At the DFT (r2SCAN) level, HfZr5N6 (space group C2/m) (+0.75% biaxial strain in the (010) plane) shows a cell volume per atom of 12.1 Å³/atom.

At the PET-OMAD-S (machine-learned potential) level, Pd3CuSn2 intermetallic (space group Immm) shows a cell volume per atom of 16.6 Å³/atom.

At the DFT (PBE) level, NiPtAg2Ru4 intermetallic (space group P4/mmm) (fixed NiPtAg2Cu4 cell) shows a mean density of states in a window of roughly ±0.4 eV centred on E_F of 1.274 states/eV per atom.

According to DFT (PBEsol), barium zirconium tin oxide (Ba2ZrSnO6) (space group P4/mmm) has a theoretical band gap E_g of 3.33 eV. In experiments on BaZr0.5Sn0.5O3 (alloy, Pm-3m), the band gap is 4.2 eV (UV-vis diffuse reflectance at room temperature).

According to DFT (PBEsol), ordered Sc0.8Al0.2N (space group R-3m) (uniaxial [0001] strain of +1.2%) has a unit-cell edge length a of 3.107 Å, a c of 38.41 Å, a calculated density of 4.295 g/cc, an average nearest-neighbor distance of 2.194 Å, a shortest N–neighbor distance in the first coordination shell of 2.123 Å and a maximum first-shell bond length around nitrogen of 2.226 Å.

At the DFT (PBEsol) level, gallium aluminum indium oxide (GaAl2InO6) (space group Cm) (under biaxial strain of +2% in the (001) plane, other dimensions fixed) shows a theoretical band gap E_g of 1.81 eV.

At the DFT (PBE) level, ZrWGe (space group Ima2) (on the lattice of ZrWSi) shows a mean density of states in a window of roughly ±0.2 eV centred on E_F of 0.527 states/eV per atom.

At the hybrid DFT (HSE06) level, 2H-silicon carbide (space group P63mc) shows a theoretical minimum direct band gap of 5.155 eV. Measurements on SiC (3C, F-43m) find a smallest direct gap of 6.0 eV (298 K).